Within r2SCAN, Zr6IrPb2 (space group P-62m, no. 189) is found to have a crystal density of 9.43 g/cm^3, a decomposition energy (negative if stable) of -5 meV/atom, a cohesive energy Ec of 5.69 eV/atom and a DOS at the Fermi level of 0.92 per eV per atom.

When ZrGeO4 (I41/a) is measured, the highest zone-centre phonon is 802 cm⁻¹ (powder, Raman spectroscopy). zirconium orthogermanate (space group Cmmm, no. 65) was studied in r2SCAN (remark: without LO-TO splitting), where its highest optical phonon frequency at Γ equals 805 cm⁻¹.